rMS-RPBEl run on AuAgCl6 in P312, No. 149 finished: heat of formation = -0.03 eV atom⁻¹
PBEsol run on Y2Ni2O7 in Fd-3m, No. 227 finished: heat of formation = -2.10 eV atom⁻¹
PBEsol+DMFT run on ErZrCo2 in P4/mmm, No. 123 finished: maximum long-time d-shell magnetic moment in the paramagnetic phase = 0.397 μB, maximum instantaneous local moment of a d shell = 1.469 μB, mass enhancement factor = 1.673
PBEsol+DMFT run on TiIr2Ge in Fm-3m, No. 225, at the lattice parameters of FeIr2Ge finished: maximum long-time d-shell magnetic moment in the paramagnetic phase = 0.131 μB, maximum instantaneous local moment of a d shell = 1.528 μB, mass enhancement factor = 1.045
r²SCAN+rVV10 run on C8H28F6N2O4V2 in P-1, No. 2 finished: magnetization M = 0.04 μ_B/atom
HSE06 run on SrSc2S3O in Cmc21, No. 36 finished: maximum first-shell bond length around strontium = 3.108 Å
PBEsol run on cadmium metasilicate (CdSiO3) in P21/c, No. 14, [010] axis strained uniaxially by +1% finished: maximum first-shell bond length around oxygen = 1.673 Å, avg. transverse strain εT = -0.328 %
r²SCAN run on Lu3TlC in Pm-3m, No. 221 (remark: without LO-TO splitting) finished: top zone-centre optical mode = 407 cm-1
HSE06+D3 run on C10H9N3 in P-1, No. 2 finished: calculated direct gap Eg,dir = 3.628 eV, directional harmonic mean hole mass ⟨1/mh*⟩⁻¹ = 4.037 mₑ
r²SCAN run on Cd6HgS3Te4 in R3m, No. 160 finished: mean atomic volume = 30.9 A^3/atom
rigid-ion Morse (force field) run on SrCu2O2 in I41/amd, -1% biaxial strain in the (001) plane (remark: doubtful: it relaxed to a cell whose proportions differ from the given one's by over 8%) finished: energy difference ΔE with respect to the unstrained lattice = 0.870 meV atom⁻¹, average in-plane stress (tensile positive) = -1.044 GPa
TM run on Pb2TiO4 in I4/mmm, at 6 GPa finished: mean atomic volume = 13.5 A^3/atom
PBEsol run on Nb3B4 in Immm, No. 71 finished: mean atomic volume = 10.3 A^3/atom; vs experimental value: volume = 10.97 Å³/atom (diffraction)
rVV10 run on SiBi4Se7 in P-3m1 (remark: doubtful: the gap is so narrow that the bands may be inverted) finished: directional harmonic mean hole mass ⟨1/mh*⟩⁻¹ = 0.151 mₑ
r²SCAN+rVV10 run on CoSCl in C2/m, No. 12 finished: mean distance d_avg of the 3 nearest atoms from the S site = 2.186 Å
MACE-MPA-0 (machine-learned potential) run on ScPd2Co in P4/mmm, No. 123 finished: lowest optical phonon frequency at Γ (imaginary shown as negative) = 112.8 cm-1
HSE06 run on AlBiO3 in C2/m, No. 12, biaxial ε∥ = -1%, (001) plane finished: threshold energy for strong absorption (10 per micrometer) = 4.155 eV, reflectance R at λ = 589 nm = 14.97 %, real part of the complex refractive index at 589 nm = 2.262, optical extinction coefficient at a wavelength of 589 nm = 0.000, real part of the complex refractive index at 193 nm = 2.551, optical extinction coefficient at a wavelength of 193 nm = 1.387
r²SCAN+D3(BJ) run on Ge3S4Te2 in P3m1, +1% biaxial strain in the (0001) plane finished: a-axis lattice constant = 3.489 Å, theoretical density = 4.938 g/cm3, average nearest-neighbor distance = 2.539 Å, minimum distance from S to its nearest neighbors = 2.404 Å, maximum first-shell bond length around sulfur = 2.437 Å
HISS run on ScNi4Zn in F-43m, No. 216, biaxial ε∥ = -0.75%, (001) plane finished: density of states within about 0.2 eV of the Fermi energy = 0.363 states/eV per atom, energy difference ΔE with respect to the unstrained lattice = 1.037 meV atom⁻¹, average in-plane stress (tensile positive) = -1.802 GPa
r²SCAN run on Cu2In2SnSb in R3m, No. 160 finished: elastic tensor component C44 = 20.88 GPa, VRH Poisson's ratio = 0.375, longitudinal sound velocity vl (polycrystalline) = 3.585 km/s, polycrystalline transverse sound velocity = 1.604 km/s, ΘD (elastic) = 193.0 K
MACE-MPA-0 (machine-learned potential) run on RuFe2AlC in P4/mmm finished: mean atomic volume = 11.4 A^3/atom
HSE06 run on ordered RbTe0.75Se0.25 in Pm, No. 6, biaxial ε∥ = -1.5%, (001) plane finished: a-axis lattice constant = 5.878 Å, cell parameter along the b axis = 4.752 Å, c lattice constant = 11.18 Å, theoretical density = 4.276 g/cm3, average nearest-neighbor distance = 3.157 Å, minimum distance from Rb to its nearest neighbors = 3.500 Å
HSE06 run on Pb2ZnSSe2 in Cmc21, No. 36 finished: calculated direct gap Eg,dir = 2.097 eV
GW (G0W0@r²SCAN) run on octasulfur monoxide (S8O) in Pca21, No. 29 finished: calculated band-gap energy = 3.83 eV